Calculated properties

Mg2CdZnSe4 (space group R3m) by LDA => enthalpy of formation -0.90 eV per atom
alpha-gallium telluride by HSEsol => calculated band gap 1.62 eV [expt.: band gap 1.66 eV (298 K)]
HfCuZn4 (space group P6/mmm), on the lattice of HfPdZn4 by PBEsol => ρλ figure of merit for c-axis transport 7.918 10⁻¹⁶ Ω m²
BaSrZnN2 (space group I4mm, tetragonal) by PET-OMat-S (machine-learned potential) => elastic stiffness constant C44 20.04 GPa, ν_VRH 0.279, isotropic aggregate V_P 4.427 km s⁻¹, aggregate shear-wave velocity V_S 2.452 km s⁻¹, θ_D from the mean sound velocity 292.7 K
Cu2Sb-type manganese aluminum germanide, at 20 GPa by HSEsol => frequency of the lowest Γ-point optical mode (negative values denote imaginary frequencies) 136.4 cm-1
V6AlZn (space group Pm-3) by PBEsol => volume 13.2 Å3/atom
cubic germanium telluride (space group Fm-3m, cubic) by PBEsol0 => volume 25.6 Å3/atom [expt.: volume 26.81 Å³/atom (diffraction)]
Zr2Hf2CoIrSi4 (space group C222), on the lattice of Zr2Ta2CoIrSi4 by PBEsol => frequency of the lowest Γ-point optical mode (negative values denote imaginary frequencies) 47.73 cm-1